Computed values

- Pd₂Te, film with its surfaces parallel to the (001) planes, ≈12 Å thick, Pd → Pt substitution at the outermost Pd sites: r2SCAN meta-GGA calculated electronic band gap 0.0 eV
- SrPdAs (P63/mmc), (11-20) surface, 8.5 Å film: HSE06 hybrid DFT calculated electronic band gap 0.0 eV
- BiInN₂Ti₄(112̄0) surface (P6̄m2, hexagonal), 6.4 Å thick layer: HSE06 hybrid DFT calculated electronic band gap 0.0 eV
- MnCo2Bi3S6 (C2/m): PBEsol+DMFT calculated electronic band gap 0.0 eV
- HfS2 (Fd-3m): HSE06 hybrid DFT calculated electronic band gap 1.1 eV [observed: HfS2 (CdI2-type layered hexagonal, P-3m1): band gap 2.01 eV (single crystal, 300 K, optical absorption)]
- CoTi₄ (I4/m, tetragonal): DFT-LDA calculated electronic band gap 0.0 eV
- Cl₂HgO₂Pb₂ (C2/m, monoclinic): HSE06 hybrid DFT calculated electronic band gap 3.4 eV
- AgAl₂CuS₃Te (P1, triclinic): GW (G0W0@HSE06) calculated electronic band gap 2.6 eV
- Mg3Hf2 (R-3m), (11-20) surface, 11.1 Å film: HSE06 hybrid DFT calculated electronic band gap 0.0 eV
- Cu₄PdPt₅ (P4/mmm, tetragonal): HSE06 hybrid DFT calculated electronic band gap 0.0 eV
- Mo₂Ti₂V (R3̄m, rhombohedral): PBEsol+DMFT calculated electronic band gap 0.0 eV
- AcCsS₂ (R3m, rhombohedral): mBEEF calculated electronic band gap 3.6 eV
- Al₃Cu₂NiZr₃(101̄0) surface (P6̄2m, hexagonal), 16.9 Å thick layer: DFT (PBEsol) calculated electronic band gap 0.0 eV
- Cs2CeCl6 (P-3m1): DFT (PBEsol) calculated electronic band gap 1.7 eV
- AgCdInSe₃(010) surface (Cm, monoclinic), 6.4 Å thick layer: HSE12s calculated electronic band gap 2.0 eV
- RhAuIn4, (101) film, about 7 Å thick ({111} on the underlying cubic axes), with Tl for the outermost In: HISS+SOC calculated electronic band gap 0.0 eV
- GeMn₃ (R3̄m, rhombohedral): vdW-DF-C09 calculated electronic band gap 0.0 eV [observed: GeMn3 (phase not stated): band gap 0 eV (a metal, no gap)]
- Co₄NbZr (F4̄3m, cubic): mBEEF calculated electronic band gap 0.0 eV
- AlGaGe(110) surface (F4̄3m, cubic), 8.8 Å thick layer: mBEEF calculated electronic band gap 0.0 eV
- Ag₂BGaO₄ (I4̄, tetragonal): HSE06 hybrid DFT calculated electronic band gap 2.1 eV
- Ta4Rh (I4/m): HSE06 hybrid DFT calculated electronic band gap 0.0 eV
- NO₂Ti₆ (P3̄1m, trigonal): DFT (PBEsol) calculated electronic band gap 0.0 eV
- BaHInSn (P3m1, trigonal): TASK calculated electronic band gap 0.8 eV
- GaKSe₂ (C2/c, monoclinic): HSE06 hybrid DFT calculated electronic band gap 3.4 eV
- Nb₂PtSe₆ (C2/m, monoclinic), two-dimensional (2D) nanosheet, 1 layer thick: HSE06+D3(BJ) calculated electronic band gap 0.0 eV
- F₃Li₃MoO₃ (R3, rhombohedral): vdW-DF3-opt1 calculated electronic band gap 4.0 eV
- PbSe₅Sr₄(100) surface (I4/m, tetragonal), 19.6 Å thick layer: HISS+SOC calculated electronic band gap 2.2 eV
- NbO₄V (Pbcn, orthorhombic): PBEsol+DMFT calculated electronic band gap 0.0 eV
- RhTi₃(001) surface (Cmcm, orthorhombic), 4.4 Å thick layer: HSE06 hybrid DFT calculated electronic band gap 0.0 eV
- Nb5Mo (P4/mmm): HSE06 hybrid DFT calculated electronic band gap 0.0 eV
- PbAt2 (R-3m), sheet, 2 layers: HISS+SOC calculated electronic band gap 1.2 eV
- CaMg3B16 (Pm): HSEsol calculated electronic band gap 0.5 eV